GGA-PBEsol gives Ti₆AlSiC₄ (#187) (under biaxial strain of +2% in the (0001) plane) a cell volume per atom of 12.4 Å³ per atom.
GGA-PBEsol gives iron (#225) (remark: doubtful) a cell volume per atom of 9.9 Å³ per atom. In experiments on it, the volume is 11.58 Å³/atom (diffraction).
PET-OMat-S (machine-learned potential) predicts that Mg2Pb (Fm-3m) (+1.5% uniaxial strain along [001]) has a minimum optical phonon frequency ω_min at the Γ point (imaginary modes negative) of 158.8 cm⁻¹.
GGA-PBE predicts that Zr3Si3N8 (Imm2) has a ΔHf of -0.96 eV per atom.
HSE06@PBE gives Au2GaAlS4 (I-4) (at 1.5 GPa) a calculated E_gap of 1.27 eV.
GGA-PBEsol predicts that SrPbZr₂O₆ (#121) (+3% uniaxial deformation along [100]) has an E_strain of 6.840 meV/atom and a uniaxial tensile stress (negative in compression) of 5.492 GPa.
GGA-PBE predicts that TiNbC₂ (#123) has a Debye temperature derived from elastic moduli of 851.8 K.
RPBE predicts that Pb2HfRuO6 (P4mm) (at 10 GPa) has a net magnetization of 0.15 μ_B/atom.
HSE06@PBE gives a sheet of SnNBr a calculated E_gap of 2.20 eV.
GGA-PBEsol gives Ba₂BiTaO₆ (#12) (under biaxial strain of +0.5% in the (001) plane) a cell volume per atom of 15.6 Å³ per atom.
HSE gives TiSiC₂ (#156) (P3m1 configuration, 25% heteroatomic pairs) a calculated E_gap of 1.66 eV.
PET-MAD-S 1.6 (machine-learned potential) gives GaAl2Sb3 (Cm) a ΔE relative to the Imm2 configuration of -0.735 meV/atom.
GGA-PBE predicts that an ultrathin sheet of tantalum diselenide has a work function Φ of 5.36 eV.
r²SCAN predicts that CdSnO₂ (#11) (pressure: 2 GPa) has a longest O–X distance (X = first-shell neighbor) of 2.411 angstrom and a relative volume change of -3.218 %.
GW (G0W0@PBE) gives LiNbO3 (Amm2) a calculated E_gap of 4.04 eV. When LiNbO3 (R3c) is measured, the optical gap is 3.72 eV (single crystal, undoped).
LDA+U gives Ta₃NbN₄O₄ (#8) a directional harmonic mean hole mass ⟨1/mh*⟩⁻¹ of 1.018 m0.